Computed values

Calculations on Hf2V (P-3m1) with DFT-PBEsol yield a ΔEf of 0.17 eV atom⁻¹.
With DFT (LDA), we obtain for BSbO4 (I41/amd) a ΔEf of -2.01 eV atom⁻¹.
With DFT (r2SCAN), we obtain for HfZrS2Se2 (C2) (C2 configuration, 50% heteroatomic pairs) a ΔEf of -1.35 eV atom⁻¹.
Calculations on Li2BiNbS6 (R-3) with DFT-PBEsol yield a ΔEf of -0.59 eV atom⁻¹.
With PET-OMat-S (machine-learned potential), we obtain for NiHgPb4 (I422) a ΔEf of 0.11 eV atom⁻¹.
With PET-OMAD-S (machine-learned potential), we obtain for Hg2GeSe4 (I-4) a ΔEf of -0.24 eV atom⁻¹.
Calculations on AlB7As8 (Imm2) with DFT (LDA) yield a ΔEf of 0.53 eV atom⁻¹.
With MACE-MPA-0 (machine-learned potential), we obtain for TaWCN (R3m) a ΔEf of -0.47 eV atom⁻¹.
Calculations on InAlO3 (R3c) with SevenNet-l3i5 (machine-learned potential) yield a ΔEf of -2.23 eV atom⁻¹.
Calculations on Cd5STe4 (I4/mmm) with PET-OMAD-S (machine-learned potential) yield a ΔEf of -0.28 eV atom⁻¹.
With AM05, we obtain for Ta2WCN2 (Pm) (remark: doubtful: it includes the strain energy of another functional's geometry) a ΔEf of -0.69 eV atom⁻¹.
With SevenNet-0 (machine-learned potential), we obtain for Zr2MoN3 (P-3m1) a ΔEf of -1.16 eV atom⁻¹.
With DFT-PBE, we obtain for Sr2PbZrO6 (Fm-3m) (remark: doubtful: it includes the strain energy of another functional's geometry) a ΔEf of -2.41 eV atom⁻¹.
Calculations on Co3Cu3In2Bi2 (Pmm2) with PET-OMat-S (machine-learned potential) yield a ΔEf of 0.27 eV atom⁻¹.
Calculations on Te2MoO9 (Cmmm) with SCAN (remark: doubtful: it includes the strain energy of another functional's geometry) yield a ΔEf of -1.28 eV atom⁻¹.
With DFT (r2SCAN), we obtain for Pt5InPb (P4/mmm) a ΔEf of -0.28 eV atom⁻¹.
Calculations on KLaRuO4 (I4mm) with revPBE yield a ΔEf of -1.76 eV atom⁻¹.
Calculations on MoSeTe (R3m) with DFT (r2SCAN) (remark: doubtful: it includes the strain energy of another functional's geometry) yield a ΔEf of -0.47 eV atom⁻¹.
Calculations on Sc3InAl4N8 (R-3m) with DFT-PBE yield a ΔEf of -1.19 eV atom⁻¹.
Calculations on V3PdZn8 (P4/mmm) with DFT-PBE (remark: not the ground state; doubtful) yield a ΔEf of -0.06 eV atom⁻¹.
With DFT-PBEsol, we obtain for CoPt2Ni9 (P4/mmm) a ΔEf of -0.04 eV atom⁻¹.
Calculations on HfTaGe2 (P4/mmm) with DFT (LDA) yield a ΔEf of -0.31 eV atom⁻¹.
Calculations on Ge2Ga2Te5 (P-3m1) with DFT (r2SCAN) (remark: doubtful: it includes the strain energy of another functional's geometry) yield a ΔEf of -0.12 eV atom⁻¹.
With DFT (LDA), we obtain for Ba2ZnSO6 (Fm-3m) a ΔEf of -2.14 eV atom⁻¹.
With PET-MAD-S 1.6 (machine-learned potential), we obtain for ScVH2 (Pmmm) a ΔEf of -0.22 eV atom⁻¹.
When KNbO3 (orthorhombic perovskite, Amm2) is measured, the formation enthalpy is -1336 kJ/mol, or -2.769 eV/atom (powder, 298 K, oxide melt solution calorimetry with thermochemical cycle). Calculations on rhombohedral perovskite potassium niobate (R3c starting geometry) with r²SCAN+D3(BJ)-ATM yield a ΔEf of -2.81 eV atom⁻¹.
Calculations on PbHgSeTe (Pmm2) with PET-OMat-S (machine-learned potential) yield a ΔEf of -0.22 eV atom⁻¹.
With rVV10, we obtain for B2NSb (P-3m1) a ΔEf of 0.55 eV atom⁻¹.
With DFT-PBE, we obtain for TaWCr3Fe (P-3m1) a ΔEf of -0.05 eV atom⁻¹.
With MACE-MPA-0 (machine-learned potential), we obtain for NaAgTaNbO6 (R3) a ΔEf of -2.37 eV atom⁻¹.
With DFT-PBE, we obtain for cubic Laves phase TiCo2 a ΔEf of -0.28 eV atom⁻¹.
Calculations on Fe10Si6C (P-31m) with DFT-PBE yield a ΔEf of -0.36 eV atom⁻¹.